Calculated properties

C15 TaV2, at 2 GPa
functional: DFT (r2SCAN)
mean atomic volume: 14.8 Å3/atom
measured: TaV2 (Fd-3m) at ambient pressure: volume = 15.29 Å³/atom (diffraction)

alpha-Zr (P63/mmc)
functional: DFT-PBEsol
mean atomic volume: 22.5 Å3/atom
measured: volume = 23.28 Å³/atom (diffraction)

TaMo2 (I4/mmm)
functional: DFT (r2SCAN)
mean atomic volume: 16.3 Å3/atom

Ba3Sr (Fm-3m)
functional: DFT-PBEsol
mean atomic volume: 56.3 Å3/atom

aluminium nitride, -1% biaxial strain in the (0001) plane
functional: LAK
mean atomic volume: 10.3 Å3/atom
measured: unstrained AlN (P63mc): volume = 10.43 Å³/atom (diffraction)

NiAs-type PtSn (P63/mmc), at 4 GPa
functional: PET-OMAD-S (machine-learned potential)
mean atomic volume: 19.4 Å3/atom
measured: PtSn (P63/mmc) at ambient pressure: volume = 19.78 Å³/atom (diffraction)

AlBN2 (P-4m2)
functional: optB88-vdW
mean atomic volume: 8.2 Å3/atom

hexagonal close-packed elemental magnesium, at 6 GPa
functional: DFT (r2SCAN)
mean atomic volume: 20.0 Å3/atom
measured: Mg (P63/mmc) at ambient pressure: volume = 23.24 Å³/atom (diffraction)

WMo3 (P4/mmm)
functional: DFT-PBEsol
mean atomic volume: 15.4 Å3/atom

zinc-blende ZnSe (F-43m)
functional: PET-MAD-S 1.6 (machine-learned potential)
mean atomic volume: 22.7 Å3/atom
measured: volume = 22.76 Å³/atom (diffraction)

In2BAs2Sb (I-4m2)
functional: MACE-MPA-0 (machine-learned potential)
remark: doubtful: it relaxed to a cell whose proportions differ from the given one's by over 8%
mean atomic volume: 25.3 Å3/atom

cubic boron monoarsenide, +0.8% biaxial strain in the (111) plane
functional: GFN1-xTB (tight binding)
mean atomic volume: 13.2 Å3/atom
measured: unstrained BAs (F-43m): volume = 13.63 Å³/atom (diffraction)

SnGeO4 (Cmmm)
functional: DFT (r2SCAN)
mean atomic volume: 10.7 Å3/atom

omega-titanium
functional: DFT (r2SCAN)
mean atomic volume: 17.0 Å3/atom
measured: Ti (P63/mmc): volume = 17.66 Å³/atom (diffraction)

ZrNi2Si2 (I4/mmm)
functional: DFT-PBEsol
mean atomic volume: 13.4 Å3/atom
measured: volume = 13.61 Å³/atom (diffraction)

zinc monoxide, +2.4% biaxial strain in the (0001) plane
functional: SevenNet-l3i5 (machine-learned potential)
mean atomic volume: 12.7 Å3/atom
measured: unstrained ZnO (P63mc): volume = 11.90 Å³/atom (293 K, diffraction)

MgMoN2 (P63/mmc), -1% biaxial strain in the (0001) plane
functional: DFT-PBE
mean atomic volume: 9.8 Å3/atom
measured: unstrained MgMoN2 (P63/mmc): volume = 9.68 Å³/atom (298 K, diffraction)

cubic dilithium sulfide
functional: vdW-DF2
mean atomic volume: 16.4 Å3/atom
measured: volume = 15.62 Å³/atom (diffraction)

β-tungsten monoboride (Cmcm)
functional: PET-MAD-S 1.6 (machine-learned potential)
mean atomic volume: 10.3 Å3/atom
measured: WB (I41/amd): volume = 10.27 Å³/atom (diffraction)

rock-salt lanthanum monophosphide, at 4 GPa
functional: PBE+rVV10L
mean atomic volume: 26.0 Å3/atom
measured: LaP (Fm-3m) at ambient pressure: volume = 27.34 Å³/atom (diffraction)

rock-salt rubidium chloride, at 1 GPa
functional: PET-OMAD-S (machine-learned potential)
mean atomic volume: 33.2 Å3/atom
measured: RbCl (Fm-3m) at ambient pressure: volume = 35.63 Å³/atom (diffraction)

K4CdAs2 (R-3m)
functional: DFT (LDA)
mean atomic volume: 35.3 Å3/atom
measured: volume = 38.42 Å³/atom (diffraction)

LaAl2Ga2 (P-3m1)
functional: PET-OMat-S (machine-learned potential)
mean atomic volume: 23.3 Å3/atom

V3N (P6322)
functional: MACE-MPA-0 (machine-learned potential)
mean atomic volume: 11.7 Å3/atom